{"compound": "AlBN2 (11-20) surface", "space_group": "P3m1, #156", "system": "7.1-Å-thick slab", "method": "MS2", "IP [eV]": 5.02}
{"compound": "NbO5Ta (010) surface", "space_group": "Cm, #8", "system": "9.6-Å-thick slab", "method": "HSE06@PBE", "IP [eV]": 7.34}
{"compound": "OZn", "system": "film with its surfaces parallel to the (10-10) planes, ca. 11 Å thick", "method": "PBE", "IP [eV]": 5.81}
{"compound": "RbInS2", "space_group": "I-42d", "system": "(110) surface, 5.2 Å film", "method": "HSE06@PBE", "IP [eV]": 5.58}
{"compound": "CCsNS", "system": "film with its surfaces parallel to the (100) planes, ca. 8 Å thick, outermost sulfur exchanged for selenium", "method": "PBE", "IP [eV]": 5.32}
{"compound": "ordered Mg0.5Zn0.5O (110) surface", "space_group": "P4/mmm, #123", "system": "8.5-Å-thick slab", "method": "LDA", "IP [eV]": 4.86}
{"compound": "ZrGeO4", "space_group": "I-4m2", "system": "(100) surface, 7.6 Å film", "method": "HSE06", "IP [eV]": 7.78}
{"compound": "F3Lu (11-20) surface", "space_group": "P-3m1, #164", "system": "7.7-Å-thick slab", "method": "HSE06@PBE", "IP [eV]": 10.93}
{"compound": "Mg6SeTe5", "space_group": "P-3m1", "system": "(10-10) surface, 3.6 Å film", "method": "PBEsol", "IP [eV]": 4.52}
{"compound": "HfTiAs2Br2", "space_group": "Pm", "system": "sheet, 1 layer", "method": "LDA", "remark": "doubtful", "IP [eV]": 4.90}
{"compound": "zinc blende SZn (110) surface", "space_group": "F-43m, #216", "system": "15.1-Å-thick slab", "lab value": "ionisation energy 7.5 eV ((110) face, photoemission)", "method": "PBEsol", "IP [eV]": 6.03}
{"compound": "CSn (10-10) surface", "space_group": "P6_3mc, #186", "system": "H-terminated 12.3 Å slab", "method": "r2SCAN", "IP [eV]": 4.61}
{"compound": "Cd3SSe2 (010) surface", "space_group": "Imm2, #44", "system": "12.7-Å-thick slab", "method": "PBEsol", "IP [eV]": 5.78}
{"compound": "GaS", "space_group": "R-3m, #166", "system": "2D sheet, 2 layers thick", "lab value": "GaS (P63/mmc): ionisation energy 6.5 eV", "method": "r2SCAN+D3(BJ)", "IP [eV]": 6.12}
{"compound": "Cl3V", "space_group": "R-3, #148", "system": "2D sheet, 2 layers thick", "method": "r2SCAN", "IP [eV]": 6.54}
{"compound": "Ga5As4Sb", "space_group": "Cm", "system": "(010) surface, 6.1 Å film", "method": "PBEsol", "IP [eV]": 4.91}
{"compound": "Cs2F6NaSc (110) surface", "space_group": "Fm-3m, #225", "system": "9.1-Å-thick slab", "method": "PBE", "IP [eV]": 7.41}
{"compound": "As3BGa2 (100) surface", "space_group": "Imm2, #44", "system": "7.6-Å-thick slab", "method": "revPBE+D3(BJ)", "IP [eV]": 4.82}
{"compound": "ordered Sn0.25Si0.25Ge0.5 (11-20) surface", "space_group": "P3m1, #156", "system": "H-terminated 6.2 Å slab", "method": "rev-vdW-DF2", "IP [eV]": 5.19}
{"compound": "ordered GaTe0.5S0.5", "system": "2D sheet", "method": "PBE", "remark": "doubtful", "IP [eV]": 5.56}
{"compound": "O2Sn (0001) surface", "space_group": "P3_221, #154", "system": "10.4-Å-thick slab", "lab value": "O2Sn (rutile, P42/mnm): ionisation energy 8.5 eV", "method": "SCAN", "IP [eV]": 7.68}
{"compound": "ordered Al0.5Ga0.5N (100) surface", "space_group": "P-4m2, #115", "system": "14.1-Å-thick slab", "method": "r2SCAN", "IP [eV]": 5.83}
{"compound": "ordered AlAs0.5Sb0.5 (11-20) surface", "space_group": "R3m, #160", "system": "4.2-Å-thick slab", "method": "HSE06@PBE", "IP [eV]": 5.74}
{"compound": "GaGeTe", "system": "neutral Ge-on-Te antisite defect in a sheet, 24 atoms per supercell", "method": "HSE06", "remark": "doubtful", "IP [eV]": 5.21}